Within r2SCAN, Li$_3$ClI$_2$ (#44) ((001) biaxial strain, ε = +0.75%) is found to have a volume of 28 Å³ per atom. Within PBEsol+D3(BJ), PbCl4 (I-42m) (at 3 GPa) is found to have a lowest optical phonon at the zone centre (negative if imaginary) of 48.40 cm⁻¹. Within HSE06, Ta$_2$W$_3$C$_5$ (#187) is found to have a density of states within about 0.2 eV of the Fermi level of 0.315 states/eV per atom. Within r2SCAN0, Al$_3$PSb$_2$ (#156) is found to have a computed band gap of 1.9 eV. PdSi (P213) (on the lattice of PdGa) was studied in PBEsol, where its mean distance to the nearest neighbour equals 2.577 Å and its mean distance from the Si site to its 13 nearest neighbours equals 2.799 Å. Al$_3$Ru$_2$Ca (#123) was studied in TM, where its volume equals 16 Å³ per atom. Be$_2$RbF$_5$ (#5) was studied in optB88-vdW (remark: doubtful), where its hole mass (harmonic mean over directions) equals 4.539 m_e. ZnCuAgSiSe$_4$ (#82) ((100) biaxial strain, ε = -0.5%) was studied in PBEsol, where its energy relative to the unstrained cell equals 0.245 meV/atom and its mean in-plane stress, positive in tension equals -0.356 GPa. Sc$_3$BiTe$_6$ (#160) was studied in r2SCAN+rVV10, where its hole mass (harmonic mean over directions) equals 0.581 m_e. Ag$_5$Rb (#191) was studied in PET-MAD-S 1.6 (machine-learned potential), where its elastic constant C44 equals 27.26 GPa, its Poisson's ratio (Hill average) equals 0.313, its longitudinal speed of sound in a polycrystal equals 3.216 km/s, its transverse speed of sound in a polycrystal equals 1.677 km/s and its elastic Debye temperature equals 197.3 K. Within LDA, PbMn$_3$ (#99) (with the lattice vectors of Mn$_3$Sn) is found to have a computed band gap of 0.0 eV. tetragonal BaTiN2 (P4/nmm, tetragonal) was studied in SCAN, where its volume equals 16 Å³ per atom. Within MACE-MPA-0 (machine-learned potential), Ga$_3$ZrHf$_2$ (#65) (remark: without LO-TO splitting) is found to have a highest zone-center phonon frequency of 183 cm⁻¹. ordered EuHf$_{0.5}$Zr$_{0.5}$P$_2$ (#10) was studied in r2SCAN (remark: not the ground state), where its volume equals 22 Å³ per atom. Within r2SCAN, Li3AgCl4 (R3m) is found to have a computed smallest direct gap of 3.194 eV. Within HSE06, Sr2H3Br (P-3m1) (remark: without LO-TO splitting) is found to have a highest zone-center phonon frequency of 1005 cm⁻¹. TaTe$_4$ (tantalum tetratelluride) (#124) (uniaxial strain ∥ [001]: +1.6%) was studied in HSE06, where its computed band gap equals 0.0 eV. Measurements on unstrained TaTe4 (P4/mcc) find a band gap of 0 eV (metallic, no gap). Within HSEsol, ordered Sc$_{0.5}$In$_{0.5}$WN$_3$ (#6) ((100) biaxial strain, ε = -3%) is found to have a computed band gap of 2.4 eV. CsRbH2Cl4 (I422) was studied in rSCAN, where its volume equals 28 Å³ per atom. CuPtCaSr (#216) was studied in PBEsol, where its volume equals 22 Å³ per atom. rhombohedral tungsten(IV) sulfide (uniaxial strain ∥ [1$\bar{1}$00]: -1.2%) was studied in rev-vdW-DF2, where its energy relative to the unstrained cell equals 2.022 meV/atom and its uniaxial stress, positive in tension equals -2.808 GPa. Within PBEsol, AlAgSe$_2$O$_8$ (#12) is found to have a volume of 13 Å³ per atom. Within r2SCAN+D3(BJ), bismuthinite (bismuth sulphide) (#62) ((100) biaxial strain, ε = -0.75%) is found to have a longest distance from S to its first shell of neighbours of 2.973 Å and a strain normal to the (100) plane of 0.709 %. Al$_5$Nb (#182) was studied in MS2, where its density of states within about 0.4 eV of the Fermi level equals 0.553 states/eV per atom.